Computed values

We ran HSE06 on KSc2NbO6 (R3) and found that its volume per atom is 13 Å^3/atom.
When C15 LaNi₂ (Fd-3m) is calculated with HSE06, the volume per atom is 16 Å^3/atom. In the lab, it shows a volume of 15.86 Å³/atom (diffraction).